Within DFT (r2SCAN), BaSn(BO3)2 in R-3 is found to have a density of 4.80 g/cm³, an energy above competing phases of -22 meV/atom and a cohesive energy of 6.08 eV/atom.
Within r2SCAN+rVV10, tetragonal ThZr3Bi(001) in I4/mmm, No. 139 is found to have a surface energy of 1.3 J/m².
Within r2SCAN+rVV10, rhombohedral PbBiReO7 in R-3, No. 148 is found to have a calculated least direct gap of 2.74 eV.
type-B NiSi2 on silicon doped at 2.5 × 10²⁰ cm⁻³ with germanium occupying 1/3 of the sites in plane 1 was studied in PBEsol interface lineup with HSE06 bulk band edges including spin-orbit coupling, where its electron barrier equals 0.743 eV.
Sn-doped Al20Ga26B2N48 under +2% strain was studied in our DFT code (r2SCAN, Freysoldt), where its (+/−) depth equals -0.554 eV and its correlation energy U equals 1.20 eV.
cubic KNaSiF6 in F-43m, No. 216 was studied in DFT (r2SCAN), where its volume equals 14 Å³ per atom. When KNaSiF6 (Pnma) is measured, the volume is 13.94 Å³/atom (diffraction).
rhombohedral KScTe2 in R-3m, No. 166 was studied in r2SCAN+rVV10, where its volume equals 32 Å³ per atom.
Within DFT (r2SCAN), cubic RbIO3 in I-43m, No. 217 (remark: no self-trapped carrier was found) is found to have a hole self-trapping energy of 0.00 eV.
Within r2SCAN+rVV10, rhombohedral BeZr6Cl12 in R-3, No. 148 is found to have a density of 3.70 g/cm³, an energy above competing phases of -14 meV/atom and a cohesive energy of 4.88 eV/atom.
Within DFT (r2SCAN), trigonal Y2GaH2 in P-3m1, No. 164 is found to have a net magnetic moment of 0.0 μB per atom.
Si: silicon with 1 B added and 3 Si removed, in charge state −2, structure 22a4dc was studied in DFT (r2SCAN), where its energy from the start equals 0.05 eV.
orthorhombic SrCu2Se2 in Pnma, No. 62 was studied in DFT (r2SCAN), where its volume equals 20 Å³ per atom.
Within DFT (r2SCAN), ThNiZnGe2 in I-4m2 is found to have a net magnetic moment of 0.0 μB per atom.
Within DFT (r2SCAN), rhombohedral TlLaI in R-3m, No. 166 is found to have a calculated band gap of 0.5 eV.
tetragonal ErNi2Si2 in P4/nmm, No. 129 was studied in DFT (r2SCAN), where its density equals 7.87 g/cm³, its energy above competing phases equals -72 meV/atom and its states at Fermi level equals 0.49 per eV per atom.
Within VASP (PBEsol with hybrid band edges), Ge:Ga ([Ga] = 10^20 cm⁻³) grown at 900 °C is found to have a log10 of the holes per cm³ of 20.00, a log10 of the solubility per cm³ of 20.67 and a supersaturation of -0.464 eV.